Simulation summary

## Ba₂OCN₂ (space group R3̄m)
HSE06+D3 results
cell volume per atom: 19.7 Å3/atom

## SnNa (space group I2₁3)
r2SCAN meta-GGA results
cell volume per atom: 26.3 Å3/atom
lab value: SnNa (I41/acd): volume = 29.85 Å³/atom (295 K, diffraction)